DFT results

SOGGA run on BaLiPt (P4/nmm) finished: Hill shear modulus = 18.84 GPa, Young's modulus E in the Hill approximation = 49.03 GPa, C11 = 70.79 GPa, C12 = 33.86 GPa, C13 = 32.13 GPa, C33 = 44.45 GPa
PET-OMat-S (machine-learned potential) run on CoIn2 (Fm-3m, cubic) finished: Hill shear modulus = 32.09 GPa, Young's modulus E in the Hill approximation = 85.01 GPa, C11 = 130.9 GPa, C12 = 55.85 GPa, C44 = 28.91 GPa, Hill-averaged Poisson ratio = 0.325
MACE-MPA-0 (machine-learned potential) run on Fe5RuPd4 (Cmmm) finished: Hill shear modulus = 73.50 GPa, Young's modulus E in the Hill approximation = 191.9 GPa, Hill-averaged Poisson ratio = 0.306, aggregate compressional wave velocity VP = 5.209 km s⁻¹, polycrystalline shear wave velocity = 2.755 km s⁻¹, θD from elastic constants = 382.1 K
MACE-MPA-0 (machine-learned potential) run on lead metatantalate (P4/mmm, tetragonal) finished: Hill shear modulus = 83.40 GPa, Young's modulus E in the Hill approximation = 218.8 GPa, C11 = 368.4 GPa, C12 = 84.93 GPa, C13 = 125.0 GPa, C33 = 335.9 GPa
r2SCAN+rVV10 run on Hf4TiSSe9 (P3m1) finished: Hill shear modulus = 25.11 GPa, Young's modulus E in the Hill approximation = 61.01 GPa, C11 = 127.3 GPa, C12 = 26.19 GPa, C13 = 8.99 GPa
SevenNet-0 (machine-learned potential) run on Y4Ru2NiGa (R-3m) finished: Hill shear modulus = 25.75 GPa, Young's modulus E in the Hill approximation = 70.35 GPa, C11 = 118.8 GPa, C12 = 73.43 GPa, C13 = 68.84 GPa, C33 = 128.3 GPa
Stillinger-Weber (force field) run on wurtzite mercuric selenide finished: Hill shear modulus = 18.83 GPa, Young's modulus E in the Hill approximation = 50.37 GPa, C11 = 78.14 GPa, C12 = 40.25 GPa, C13 = 36.44 GPa, C33 = 81.96 GPa [experiment: HgSe (F-43m): shear modulus 14.8 GPa (isotropic average of measured elastic constants)]
EAM (force field) run on Co2Pt4Ni3 (C2/m, monoclinic) finished: Hill shear modulus = 49.63 GPa, Young's modulus E in the Hill approximation = 137.5 GPa, Hill-averaged Poisson ratio = 0.385, aggregate compressional wave velocity VP = 4.095 km s⁻¹, polycrystalline shear wave velocity = 1.769 km s⁻¹, θD from elastic constants = 256.4 K